Computed values

* Sr3SnO4 (space group Amm2): GGA-PBEsol harmonic mean of the directional hole effective masses 0.617 m₀
* Ti2RhC (space group P6_3/mmc): OFR2 mean density of states in a window of roughly ±0.2 eV centred on EF 0.506 states/eV per atom
* Zr3TaSi4 (space group Pm): r²SCAN EPC constant λ 0.407, electron mean free path (EMFP) at 300 K 6.545 nm
* GeSSe (space group Cc): GGA-PBEsol bulk modulus K 19 GPa
* Tl2YbCl4 (space group I4/mmm): rMS-RPBEl atomic volume 34.1 Å³/atom
* MgCdHg2Se4 (space group I-42m), +1.6% [100] uniaxial strain, lateral dimensions fixed: PET-OMAD-S+D3(BJ) (machine-learned potential) (remark: without LO-TO splitting) ω_max(Γ) 281 cm^-1
* ScNiAs (space group F-43m), -1% equibiaxial strain in (001): r²SCAN density ρ 6.159 g/cm3, mean nearest-neighbor separation 2.501 Å, shortest As–neighbor distance in the first coordination shell 2.501 Å, longest center-to-vertex distance in the As coordination polyhedron 2.501 Å, out-of-plane strain normal to (001) 0.748 %
* MgYCu2Si2 (space group P-3m1), same cell size and shape as MgYPt2Si2: GGA-PBEsol mean density of states in a window of roughly ±0.2 eV centred on EF 0.343 states/eV per atom, polarization-averaged intraband plasma energy 4.781 eV, intraband plasma energy for polarisation parallel to the basal plane 4.470 eV, intraband plasma frequency ωp (E ∥ c) 5.348 eV, ρ0λ averaged over transport directions 14.74 10⁻¹⁶ Ω m², ρλ perpendicular to the c-axis 17.07 10⁻¹⁶ Ω m²
* Ir3Ge (space group I4/mcm): GGA-PBEsol atomic volume 14.2 Å³/atom
* MgPtPdAl (space group F-43m): GGA-PBEsol calculated electronic band gap 0.00 eV
* NiV (space group Pm-3m): HSEsol (remark: without LO-TO splitting) ω_max(Γ) 293 cm^-1
* NbNiCo4 (space group F-43m): GGA-PBEsol enthalpy of formation -0.08 eV/atom
* TiSi2C3 (space group P3m1): WC (remark: doubtful) conduction-band effective mass 0.98 m₀
* SrPdSb (space group P-6m2): PET-OMAD-S (machine-learned potential) bulk modulus K 54 GPa
* CdSc2O4 (space group P-42m): r²SCAN wavenumber of the lowest-lying optical phonon at the Brillouin zone centre (negative if imaginary) 104.5 cm^-1
* K3Ag3BiP (space group R3m): DD-r2SCANH calculated electronic band gap 2.03 eV
* TaRh5 (space group P-62m): GGA-PBEsol atomic volume 14.1 Å³/atom
* CuNbO3 (space group C2/m), +1.6% equibiaxial strain in (001): r²SCAN calculated electronic band gap 1.16 eV; vs experimental value: unstrained CuNbO3 (C2/m): band gap = 1.89 eV (powder, diffuse reflectance)
* L12 PtPd3: GGA-PBEsol wavenumber of the lowest-lying optical phonon at the Brillouin zone centre (negative if imaginary) 141.5 cm^-1
* La3P2O (space group Immm): r²SCAN mean density of states in a window of roughly ±0.2 eV centred on EF 0.281 states/eV per atom
* Cs2GeCl5I (space group I4mm), +1.5% biaxial strain parallel to (110), zero out-of-plane strain: BEEF-vdW ΔE vs. the undeformed cell 0.664 meV/atom, average in-plane stress (σxx + σyy)/2 (tensile > 0) 0.292 GPa
* Cs2CaI2Cl2 (space group I4/mmm): PET-MAD-S 1.6 (machine-learned potential) enthalpy of formation -2.18 eV/atom
* LaRhGe3 (space group I4mm), same cell size and shape as LaCoGe3: GGA-PBEsol mean density of states in a window of roughly ±0.2 eV centred on EF 0.313 states/eV per atom
* Sc3S4 (space group I4/mmm), +1.6% biaxial strain parallel to (100), zero out-of-plane strain: PET-MAD-S 1.6 (machine-learned potential) ΔE vs. the undeformed cell 6.457 meV/atom, average in-plane stress (σxx + σyy)/2 (tensile > 0) 3.134 GPa
* elemental silicon (space group Ia-3), -0.5% equibiaxial strain in (111): GFN1-xTB (tight binding) calculated electronic band gap 0.00 eV; vs experimental value: unstrained Si (BC8, Ia-3): band gap = 0.03 eV (direct)
* SnGe (space group P-3m1), pressure: 1 GPa: optB88-vdW (remark: without LO-TO splitting) ω_max(Γ) 219 cm^-1
* lead monoselenide (space group P6_3/mmc): r²SCAN GH 24.91 GPa, Hill-averaged Young's modulus 64.14 GPa, elastic constant C11 68.80 GPa, elastic constant C12 34.40 GPa, elastic constant C13 38.90 GPa, elastic constant C33 98.55 GPa; vs experimental value: PbSe (Fm-3m): shear modulus = 26.2 GPa (isotropic average of measured elastic constants), Young's modulus = 64.3 GPa (polycrystal, resonant ultrasound spectroscopy)
* beryllium selenide (space group P4/nmm), ε_[100] = +0.5%, uniaxial: HISS calculated minimum direct band gap 3.916 eV; vs experimental value: unstrained BeSe (zincblende, F-43m): smallest direct gap = 5.5 eV (direct gap at zone centre)
* TiS2Br2 (space group C2/m): HSE06+D3 average distance between Ti and its 8 nearest neighbours 2.556 Å
* Sc3HfN4 (space group Cmmm): GGA-PBEsol mean density of states in a window of roughly ±0.2 eV centred on EF 0.142 states/eV per atom, GH 179.2 GPa, Hill-averaged Young's modulus 426.9 GPa, Poisson's ratio from the Hill-averaged bulk and shear moduli 0.192, longitudinal acoustic velocity (polycrystalline average) 8.272 km s⁻¹, shear sound speed (polycrystalline) 5.109 km s⁻¹
* Mg3CdTe4 (space group P-4m2): DFT-LDA atomic volume 33.0 Å³/atom
* BaRh2GaAs (space group I4mm), -1% equibiaxial strain in (100): HSE mean density of states in a window of roughly ±0.2 eV centred on EF 0.204 states/eV per atom, ΔE vs. the undeformed cell 1.762 meV/atom, average in-plane stress (σxx + σyy)/2 (tensile > 0) -1.322 GPa